First-principles data

1. BeI3Rb (001) [C2/m, No. 12], 6.0 Å film: HSE06 electron affinity 1.47 eV
2. NiTi2W [Cmmm, No. 65]: EAM (force field) C44 97.13 GPa, Poisson's ratio (Voigt–Reuss–Hill average) 0.324, isotropic aggregate V_P 5.259 km/s, isotropic aggregate V_S 2.683 km/s, Debye temperature derived from elastic moduli 358.3 K
3. HfTaNbC3 [P3m1], Si substituting for C (site 5 of 6), 1 in 24: r2SCAN+SOC D(E) averaged from about 0.4 eV below to about 0.4 eV above E_F 0.321 states/eV per atom
4. Pb5S2I6 [C2/m], sheet, 2 layers: HSE06 electron affinity 3.75 eV
5. ordered ZrTa1.5Nb0.5N [P4mm, No. 99]: PET-OMat-S (machine-learned potential) energy relative to the composition-weighted average of ZrNb2N and ZrTa2N in their P4/nmm forms -1.330 meV atom⁻¹
6. Ga3PtRu2 [P4/mmm, No. 123], manganese at the ruthenium position, 1 in 8: r2SCAN+rVV10 substitutional energy 0.24 eV
7. Cu2MoBr6 [R-3], sheet, 1 layer: r2SCAN+rVV10 electron work function 6.00 eV
8. Br6Ge2Pb [C2/m, No. 12], two-dimensional (2D) nanosheet, 2 layers: HSE06 calculated lowest direct bandgap 3.306 eV, harmonic average of the effective mass of holes over crystal directions 1.932 m₀
9. AgPt3Sc4 [R-3m, No. 166], titanium at the scandium position (8-fold site), 1 in 16: HISS D(E) averaged from about 0.4 eV below to about 0.4 eV above E_F 0.453 states/eV per atom
10. B4C2CoRh3Y2 [C222, No. 21]: r2SCAN cell volume per atom 11.9 A^3/atom
11. AgPd4Sr [F-43m, No. 216], neutral palladium-site vacancy, 24-atom cell: OFR2 D(E) averaged from about 0.4 eV below to about 0.4 eV above E_F 0.641 states/eV per atom
12. AlLiMoOs [F-43m, No. 216], neutral antisite molybdenum on the osmium sublattice, 32-atom cell, from the pure elements: revTPSS (remark: doubtful: it includes the strain energy of another functional's geometry) formation enthalpy 1.72 eV
13. CSeTiZr [P-6m2, No. 187], neutral zirconium self-interstitial, 32-atom cell, from the pure elements: HSE06 (remark: doubtful: it includes the strain energy of another functional's geometry) formation enthalpy 8.37 eV
14. hexagonal gallium monotelluride [P6_3/mmc, No. 194], sodium at the tellurium position, 1 in 16: MACE-MPA-0+D3(BJ) (machine-learned potential) substitutional energy 0.94 eV
15. Y4IrTe3 [Cmmm], La substituting for Y (next to 2 Ir and 4 Te), 1 in 16: optB88-vdW D(E) averaged from about 0.4 eV below to about 0.4 eV above E_F 0.609 states/eV per atom
16. MgNiSi [I4/mmm, No. 139], neutral antisite silicon on the magnesium sublattice, 30-atom cell, from the pure elements: HSE06 (remark: doubtful: it includes the strain energy of another functional's geometry) formation enthalpy 0.84 eV
17. La2Ni2Zn [C2/m]: PBEsol+DMFT calculated E_g 0.00 eV
18. PtZn4Ag4 [Cm]: LDA (remark: doubtful: it includes the strain energy of another functional's geometry) formation enthalpy -0.11 eV atom⁻¹
19. BiLaO6SrZr [R3, No. 146]: HSE06 formation enthalpy -2.86 eV atom⁻¹
20. YPt2GaSi [P4/nmm], (100) surface, 8.3 Å film: PBEsol electron work function 4.35 eV
21. ordered GaP0.4Sb0.6 (11-20) [R3m, No. 160], 6.2 Å film: HSE06 calculated E_g 0.74 eV; vs lab value: GaP0.4Sb0.6 (alloy, zinc blende, F-43m): band gap 1.04 eV (film, 300 K, spectroscopic ellipsometry)
22. In2N8Sc3Y3 [R-3m, No. 166]: vdW-DF3-opt2 calculated largest energy gap near the Fermi level 0.549 eV, calculated electronic gap between occupied and empty levels 0.549 eV
23. Ge6Ir7Mn4 [Im-3m, No. 229], rhenium at the manganese position, 1 in 8: r2SCAN+rVV10 (remark: not the ground state) D(E) averaged from about 0.4 eV below to about 0.4 eV above E_F 0.462 states/eV per atom, spin polarization P close to the Fermi level 9.02 %, cell spin magnetic moment 33.61 μ_B, maximum site-projected spin moment 4.344 μ_B
24. CoGeW [P-62m, No. 189]: MACE-MPA-0 (machine-learned potential) G_VRH 76.34 GPa, isotropic Young's modulus in the Voigt–Reuss–Hill (VRH) scheme 206.1 GPa, C11 314.0 GPa, C12 189.5 GPa, C13 193.9 GPa, C33 283.1 GPa